| formula | space group | case | experiment | functional | remark | result |
|---|---|---|---|---|---|---|
| borophosphosilicate glass with three B and two P to 14 Si (modelled as Si28B6P4O75) | - | reaction B-O + NH3 → B-NH2 + H-O of one molecule with one B-O bond, at one 1.37 Å bond picked for a low transition state, with the attacked B bonded to 3 O, and the leaving O to 1 B and 1 Si at an angle of 144° to the bond | - | PBE0-D3(BJ) on r²SCAN+rVV10 geometries | the same calculation in r2SCAN+rVV10 missed its lab check on reaction energies; the glass is a bond-switching model | reaction energy (from the free gas and the empty glass, negative if favourable) 0.33 eV |
| gaseous MoOF | - | 10 Pa in 100 Pa of N2 | - | unimolecular rate theory on r²SCAN-D4//PBE0-D3(BJ) | the same calculation in ωB97M-V missed its lab check on main-group rates | log10 of an upper bound on the total one-step unimolecular decomposition rate in s⁻¹ (100 °C) -71.4; log10 of an upper bound on the total one-step unimolecular decomposition rate in s⁻¹ (200 °C) -54.3; log10 of an upper bound on the total one-step unimolecular decomposition rate in s⁻¹ (300 °C) -43.1; log10 of an upper bound on the total one-step unimolecular decomposition rate in s⁻¹ (400 °C) -35.3 |
| Cl_Ti in Ti(0001) (site depth 2.2 Å) | - | chlorine relaxes away from the ideal site | - | rev-vdW-DF2 | this method missed its lab check on pure metals; magnetic, but relaxed without spin; a whole plane shifted sideways, so it may depend on the slab's size; metastable, as a structure with a displaced host atom lies lower | substitution energy (Cl taken from gaseous HCl minus ½ H2, Ti returned to solid Ti) 0.70 eV |
| amorphous InGaZnO4 (cooled at 270 K/ps) | - | O atom (bonded to 2 Ga and 1 Zn at 1.84 to 1.99 Å), defect-free, quenched sample 2 | - | r²SCAN with semicore states | such values missed their lab check; a learned potential made the glass | quadrupole coupling C_Q of ¹⁷O 5.46 MHz |
| the reaction Ta(N(CH3)2)4(NH)* → Ta(HN(CH3)2)(N(CH3)2)3N* on N-terminated ε-TaN(10-11) | - | - | - | harmonic transition-state theory on optB88-vdW//rev-vdW-DF2 | the same calculation in rev-vdW-DF2 missed its lab check on barriers | log10 of the forward rate constant in s⁻¹ (200 °C) 6.9; log10 of the forward rate constant in s⁻¹ (300 °C) 8.0; log10 of the forward rate constant in s⁻¹ (400 °C) 8.7; log10 of the backward rate constant in s⁻¹ (300 °C) 6.4 |
| the gas-phase dissociation SnMe2Br⁺ → SnMeBr⁺ + CH3 | - | - | - | ωB97M-V//ωB97X-D3(BJ) | not checked against measurements | dissociation energy at 0 K 2.92 eV |
| alpha-germanium selenide | Pnma, no. 62 | Alᵢ | - | r²SCAN+rVV10 | - | distance from the Al atom to its nearest neighbour, Se (charge +3) 2.37 Å; distance from the Al atom to its nearest neighbour, Se (charge +1) 2.43 Å |
| CCN on Al-terminated γ-TiAl(110) | - | - | - | optB88-vdW//rev-vdW-DF2 | the same calculation in rev-vdW-DF2 missed its lab check | formation energy (against CH4(g), NH3(g) and H2(g)) 2.30 eV |
| ScF3(100) at its fivefold site | - | reaction ScCl* + F* + HCl(g) → ScCl2* + HF(g) at a top Sc atom (originally bonded to 5 F), 1.62 nm² cell | - | HSE06-D3(BJ)//r²SCAN+rVV10 | not checked against measurements; a state may be metastable | reaction energy of the ligand's uptake 0.34 eV |
| iridium monosilicide | Pnma, no. 62 | (101) face, outer planes as cut: Ir2/Si/Si/Si at depths of 0.0/0.2/0.7/1.7 Å, axes: 5.6 × 3.3 × 6.3 Å | IrSi (Pnma): work function = 5.08 eV (photoemission in UHV) | r²SCAN+rVV10//rev-vdW-DF2 | not checked against measurements | work function 4.75 eV |
| SiH₂OH* → SiH₂* + OH* on Mo(321) | - | - | - | rev-vdW-DF2 | not checked against measurements | reaction energy (each species adsorbed separately) -0.65 eV |
| gas-phase reaction InCl3(NMe3) → InCl3 + NMe3 | - | - | - | CCSD(T)//PBE0-D3(BJ) | - | bond dissociation enthalpy at 298 K 156.0 kJ/mol |
| amorphous In-Ga-Zn oxide (In:Ga:Zn = 1:3:2) | - | O atom (bonded to 2 In and 1 Ga; 2.77 Å from the defect) at an O vacancy holding two H (charge +2; as one H on metal and a hydroxyl; the missing O was bonded to 2 In, 1 Ga and 1 Zn; nearest metals Ga at 1.7 Å, In at 2.2 Å, Zn at 2.6 Å, In at 2.7 Å and Ga at 3.7 Å) | - | LAK on r²SCAN geometries | such values missed their lab check; a learned potential made the glass | quadrupole coupling C_Q of ¹⁷O 3.18 MHz |
| amorphous SiO2 with 4.1 OH per nm² | - | MoO2Cl2 adsorbed on a full inhibitor layer of (3-aminopropyl)triethoxysilane (bound by APTES + H* → SiC7H18NO2* + C2H6O; 1.4 per nm²), less one molecule per cell,, 1.45 nm² cell | - | optB88-vdW//r²SCAN+rVV10 | not checked against measurements; one patch of a glass that a learned potential made; the slab has a lower form | molecular adsorption energy (negative if bound) -1.22 eV |
| vacant O site at the 180° domain wall lying in the (100) plane of the polar o-phase (Pca2₁) of ZrO₂ | - | DW type: tetragonal pattern conserved with no polar-layer offset, charge: +2, defect position in nonpolar parent cell: (0.25, 0.75, 0.25), site: 3-fold O, DW area per defect: 51 Å² | - | HSE06 on r²SCAN+rVV10 geometries | not checked against measurements; the defect changes its form as the wall passes; uncorrected for its images' field, which can attract the wall | size of its energy difference between the two domains 0.011 eV |
| third transition state in the aqueous cleavage of the Si-N bond of Si(NH2)2F-NHSiH3 (a cluster model of silicon nitride) by two HF | - | 3 further explicit waters, etchant at 1 mol/L, its parts already together, associative path; at this point: Si-F forms | - | B3LYP-D4/C-PCM | - | Si-N distance (bond to the leaving group) 1.710 Å; magnitude of the imaginary frequency 93 cm-1; Si-F distance (forming bond) 2.716 Å; angle between the forming bond and the bond to the leaving group 178 degrees |
| α-alumina | R3̄c, no. 167 | As_Al, lowest-energy structure taken separately for each charge | - | DD-r²SCAN | not checked against measurements | transition level above valence band (0/-1) 7.06 eV; pressure coefficient of the transition level's height above the valence band (0/-1) 22 meV/GPa; pressure coefficient of the transition level's depth below the conduction band (0/-1) 28 meV/GPa |
| Cu native-oxide surrogate, Cu₂O(100) with 5.6 bridging OH per square nanometer | - | reaction OH* + aniline → NHPh* + H2O, 1.43 nm² of surface per supercell | - | r²SCAN+rVV10 | - | zero-point correction to the transition-state energy (relative to the separated reactants) -0.08 eV |
| entrance-channel complex of the gas-phase NbCl₅ + SiH(CH₃)₃ → NbHCl₄ + SiCl(CH₃)₃ exchange reaction | - | spin-zero state | - | r²SCAN-D4//ωB97X-D3(BJ) | not checked against measurements | enthalpy at 298 K relative to the separated reactants -40.8 kJ/mol |
| Ga₂O₃ in the amorphous phase | - | O atom (bonded to 4 Ga; 2.77 Å from the defect) at an O vacancy holding one H (charge -1; as H on metal; the missing O was bonded to 3 Ga; nearest metals Ga at 1.6 Å, Ga at 1.6 Å, Ga at 2.1 Å, Ga at 3.3 Å and Ga at 3.4 Å) | - | LAK on r²SCAN geometries | such values missed their lab check; a learned potential made the glass; metals trap two of the electrons, and in HSE06 such forms are almost never as stable as charge +1 | quadrupole coupling C_Q of ¹⁷O -2.92 MHz |
| diamond cubic silicon | Fd3̄m, no. 227 | Ag_Si, net magnetization 1 μB (q = 0), 2 μB (q = -1) | - | HISS | the spin is unsure; such values missed their lab check | emission width at 0 K (hole capture at charge -1) 0.09 eV |
| In-Ga-O in the amorphous phase (In:Ga at. ratio 2:1) | - | 48 In atoms, quenched sample no. 1, free of defects | - | r2SCAN meta-GGA | not checked against measurements; a learned potential made the glass | mean initial-state In 1s binding-energy shift (of the 18 bonded to 5 O, relative to the mean of all) 0.00 eV; mean initial-state In 1s binding-energy shift (of the 27 bonded to 6 O, relative to the mean of all) -0.02 eV |
| a-InGaZnO (In:Ga:Zn = 2:1:2) | - | O atom (bonded to 2 Ga and 2 Zn; 2.98 Å from the defect) at an O vacancy holding one H (charge -1; as H on metal; the missing O was bonded to 3 In and 1 Ga; nearest metals Ga at 1.6 Å, In at 2.2 Å, In at 2.4 Å, In at 2.5 Å and Ga at 3.4 Å) | - | r2SCAN meta-GGA | not checked against measurements; a learned potential made the glass; the structure isn't a minimum in HSE06; it may ionize in a larger cell; metals trap two of the electrons, and in HSE06 such forms are almost never as stable as charge +1; without the cell's charged background, about 0.2 eV higher per unit of positive charge; with the core hole its sign may differ | initial-state O 1s binding-energy shift (relative to its element's mean in the defect-free film) 0.26 eV; initial-state O 1s binding-energy shift (relative to the same atom without the defect) -0.18 eV |
| gas-phase reaction AuCl → Au + Cl | - | - | - | a collision-limit estimate on ωB97M-V//PBE0-D3(BJ) | not checked against measurements | log10 of an upper bound on the high-pressure rate constant in s⁻¹ (200 °C) -17.3; log10 of an upper bound on the high-pressure rate constant in s⁻¹ (300 °C) -11.7; log10 of an upper bound on the high-pressure rate constant in s⁻¹ (400 °C) -7.8 |